Experimentally, unstrained BaSi2 (Pnma) has a volume of 29.03 Å³/atom (diffraction). We ran PET-OMat-S (machine-learned potential) on orthorhombic BaSi2 (Pnma) (+1.5% uniaxial strain along [001]) and found that its mean atomic volume is 30.0 Å3/atom.
When Sr2CoZnO2Se2 (P3m1) (-0.5% uniaxial strain along [11-20]) is calculated with r2SCAN+rVV10 (remark: not the ground state), the mean atomic volume is 20.0 Å3/atom.
When MgCd₂ZnSO₃ (Pm, no. 6) is calculated with MACE-MPA-0 (machine-learned potential), the mean atomic volume is 16.3 Å3/atom.
When ordered Si₀.₅Ge₀.₂₅Sn₀.₂₅ (Fmm2, no. 42) (+1% uniaxial strain parallel to [001]) is calculated with PBE0, the mean atomic volume is 25.4 Å3/atom.
We ran r2SCAN on HfTa₅N₆ (P-6m2, no. 187) and found that its mean atomic volume is 10.7 Å3/atom.
We ran r2SCAN on Rb₂TiBr₂Cl₄ (I4/mmm, no. 139) and found that its mean atomic volume is 29.6 Å3/atom.
Experiment gives unstrained Bi2Se3 (R-3m) a volume of 28.38 Å³/atom (diffraction). We ran GFN1-xTB (tight binding) on rhombohedral Bi₂Se₃ (-4.5% uniaxial strain parallel to [0001]) and found that its mean atomic volume is 25.3 Å3/atom.
We ran PBEsol on ordered Al₀.₇₅In₀.₂₅Te (Pm-3m, no. 221) and found that its mean atomic volume is 25.6 Å3/atom.
When BeCd3S4 (P-43m) (+1% biaxial strain in the (001) plane) is calculated with PBEsol, the mean atomic volume is 21.8 Å3/atom.
We ran SevenNet-0 (machine-learned potential) on La3As2Se (Immm) and found that its mean atomic volume is 29.1 Å3/atom.
When Mg₄Cd₂TeSe₅ (P1, no. 1) (-2% uniaxial strain parallel to [001]) is calculated with r2SCAN, the mean atomic volume is 28.0 Å3/atom.
We ran PBEsol on LuNbSi (P4/nmm) and found that its mean atomic volume is 19.2 Å3/atom.
We ran SevenNet-l3i5 (machine-learned potential) on SrCdZnSi₂ (I-4m2, no. 119) and found that its mean atomic volume is 21.2 Å3/atom.
We ran PBEsol on ZrVW₂ (P4/mmm, no. 123) and found that its mean atomic volume is 16.2 Å3/atom.
We ran PET-MAD-S 1.6 (machine-learned potential) on ordered CdS₀.₆Se₀.₂Te₀.₂ (Imm2, no. 44) and found that its mean atomic volume is 27.8 Å3/atom.
As measured, RbAu3Se2 (P-3m1) has a volume of 28.17 Å³/atom (diffraction). When RbAu3Se2 (P-3m1) is calculated with PET-MAD-S 1.6+D3(BJ) (machine-learned potential), the mean atomic volume is 27.5 Å3/atom.
When Hf3Ge3N8 (R-3m) (+3% biaxial strain in the (11-20) plane) is calculated with r2SCAN+D3(BJ)-ATM, the mean atomic volume is 12.0 Å3/atom.
When Ba₂GaNbO₆ (Fm-3m, no. 225) (ε_biax = +1.5% in the (111) plane) is calculated with optB88-vdW, the mean atomic volume is 13.9 Å3/atom.
In experiments on MoIr3 (P63/mmc), the volume is 14.29 Å³/atom (diffraction). When MoIr3 (P63/mmc) is calculated with HSEsol, the mean atomic volume is 13.9 Å3/atom.
When TiCu₂Al₃ (P4/mmm, no. 123) is calculated with PBEsol, the mean atomic volume is 13.8 Å3/atom.
We ran r2SCAN on ordered Rb₀.₅K₂.₅P (P3m1, no. 156) (ε_biax = +1.5% in the (0001) plane) and found that its mean atomic volume is 36.8 Å3/atom.
When VRu₂Zn (P4/mmm, no. 123) (-1% uniaxial strain parallel to [110]) is calculated with HSE03, the mean atomic volume is 13.2 Å3/atom.
When CaCdSn₂O₆ (Imm2, no. 44) is calculated with r2SCAN, the mean atomic volume is 12.4 Å3/atom.
When ordered NaMg₀.₅Zn₀.₅As (P-4m2, no. 115) is calculated with optB88-vdW, the mean atomic volume is 22.2 Å3/atom.